First-principles data

1. chalcopyrite silver aluminum selenide, selenium-site phosphorus, 1 in 16: DFT-HSE06 theoretical widest DOS gap near the Fermi level E$_{F}$ 1.291 eV, theoretical ε(lowest unoccupied) − ε(highest occupied) 0.943 eV, total spin magnetic moment of the cell 1 μB, largest on-site spin moment 0.342 μB [measured: undoped AgAlSe2 (I-42d): band gap 2.55 eV]
2. orthorhombic MgHf$_{3}$Pt$_{2}$ in Pmc2$_{1}$, No. 26, (110) slab, 7.8 Å film: DFT-PBEsol DOS within ~0.2 eV of E$_{F}$ 0.888 states/eV per atom
3. TiMoCN in P63mc: DFT-r2SCAN DOS within ~0.4 eV of E$_{F}$ 0.399 states/eV per atom, spin polarisation near the Fermi level -7.52 %, largest on-site spin moment 0.517 μB
4. ScZnCrO4 in Imma, neutral Zn-on-Cr antisite, 28-atom cell: DFT-r2SCAN (remark: doubtful: the moment doesn't fit the electron count, so bands are partly filled on this k-mesh) theoretical widest DOS gap near the Fermi level E$_{F}$ 2.055 eV, theoretical ε(lowest unoccupied) − ε(highest occupied) 0.000 eV